{"formula": "ordered K0.5Na0.5ZnP", "sg": "P4mm, #99", "case": "on the lattice of RbNaZn2P2", "xc": "PET-OMat-S (machine-learned potential)", "remark": "without LO-TO splitting", "top zone-centre optical mode [1/cm]": 279}
{"formula": "KAuS", "sg": "Pnma, #62", "xc": "HSE06", "atomic volume [Å3/atom]": 33, "experiment": "KAuS (Cmcm): volume = 26.89 Å³/atom (diffraction)"}
{"formula": "Ca2AuSb", "sg": "I4/mmm, #139", "xc": "r2SCAN+D3(BJ)-ATM", "atomic volume [Å3/atom]": 26}
{"formula": "chalcopyrite copper indium telluride", "case": "+5.4% shear strain between [110] and [001]", "xc": "CHGNet 0.3.0 (machine-learned potential)", "remark": "without LO-TO splitting", "top zone-centre optical mode [1/cm]": 141}
{"formula": "ScPbIO6", "sg": "P312, #149", "xc": "PBEsol", "remark": "without LO-TO splitting", "top zone-centre optical mode [1/cm]": 657}
{"formula": "TiTa2Nb3N6", "sg": "P3m1", "xc": "HSE06", "atomic volume [Å3/atom]": 10}
{"formula": "NiAu2Zn", "sg": "P4/mmm, #123", "xc": "HSE06", "D(E) averaged from about 0.2 eV below to about 0.2 eV above EF [states/eV per atom]": 0.173, "average Fermi velocity [10⁵ m/s]": 8.114, "GH [GPa]": 50.15, "Hill-averaged Young's modulus [GPa]": 135.4, "C11 [GPa]": 206.6, "C12 [GPa]": 121.8}
{"formula": "CrB-type niobium monoboride", "xc": "PBEsol", "lowest zone-centre optic mode frequency (negative when imaginary) [1/cm]": 229.3}
{"formula": "Ca2AuAl7", "sg": "P-4m2, #115", "xc": "r2SCAN", "ΔEf [eV/atom]": -0.4}
{"formula": "KLiO", "sg": "Cmce, #64", "case": "+0.75% shear strain between [100] and [010]", "xc": "PET-OMAD-S+D3(BJ) (machine-learned potential)", "strain energy per atom [meV per atom]": 0.005, "tangential stress [GPa]": 0.027}
{"formula": "ordered BaMg0.5Zn0.5Ge", "sg": "P-4m2, #115", "xc": "LDA", "D(E) averaged from about 0.4 eV below to about 0.4 eV above EF [states/eV per atom]": 0.200, "mixing energy relative to BaMgGe and BaZnGe in the P4/nmm structure [meV per atom]": 9.161}
{"formula": "CsKMgSe2", "sg": "I-4m2", "xc": "r2SCAN", "electron effective mass [mₑ]": 0.27}
{"formula": "SrCd2Ga2", "sg": "I4/mmm, #139", "xc": "HSE06", "remark": "doubtful: it includes the strain energy of another functional's geometry", "ΔEf [eV/atom]": -0.4}
{"formula": "YTiNO2", "sg": "I212121", "xc": "PBEsol", "harmonic average of the effective mass of holes over crystal directions [mₑ]": 0.857, "GH [GPa]": 100.0, "Hill-averaged Young's modulus [GPa]": 257.6, "Poisson's ratio from the Hill-averaged bulk and shear moduli": 0.288, "aggregate compressional wave velocity VP [km/s]": 7.905, "polycrystalline transverse sound velocity [km/s]": 4.316}
{"formula": "MgBePb2As4", "sg": "I-4, #82", "xc": "SOGGA11", "calculated electronic band gap [eV]": 0.0}
{"formula": "ScBN2", "sg": "R3m, #160", "xc": "PBEsol", "lowest zone-centre optic mode frequency (negative when imaginary) [1/cm]": -123.7, "ε∞ (isotropic average)": 7.553, "polarization-averaged long-wavelength refractive index": 2.748, "signed birefringence (nε − nω)": -0.109}
{"formula": "Ta2Mn2Ir3Rh", "sg": "Fmmm, #69", "xc": "r2SCAN", "remark": "doubtful: it relaxed to a cell whose proportions differ from the given one's by over 8%", "ΔEf [eV/atom]": -0.6}
{"formula": "Rh2O3(II)-type indium(III) oxide", "case": "+1.5% uniaxial strain along [010], other dimensions held", "xc": "GW (G0W0@PBE)", "calculated electronic band gap [eV]": 1.7, "experiment": "unstrained In2O3 (Ia-3): band gap = 2.8 eV (indirect)"}
{"formula": "Ga5As3Se3", "sg": "Pmm2", "xc": "DD-r2SCANH", "calculated electronic band gap [eV]": 1.5, "experiment": "Ga2.5As1.5Se1.5 (alloy, sphalerite, F-43m): band gap = 1.6 eV (conductivity and Hall vs temperature)"}
{"formula": "Li2TiO3 (lithium metatitanate)", "sg": "Cmmm, #65", "xc": "r2SCAN+D3(BJ)-ATM", "calculated electronic band gap [eV]": 2.5}
{"formula": "WPt", "sg": "P-1, #2", "xc": "r2SCAN+SOC", "ΔEf [eV/atom]": -0.1}
{"formula": "KRbSe", "sg": "F-43m, #216", "xc": "PBEsol", "electron effective mass [mₑ]": 0.31}
{"formula": "zinc-blende cadmium sulphide", "sg": "F-43m, #216", "case": "+1.5% uniaxial strain along [111]", "xc": "r2SCAN", "strain energy per atom [meV per atom]": 1.092, "σ_uniaxial (tensile > 0) [GPa]": 1.044}
{"formula": "Zn3SbI3", "sg": "Pm, #6", "xc": "HSE06", "calculated electronic band gap [eV]": 1.9}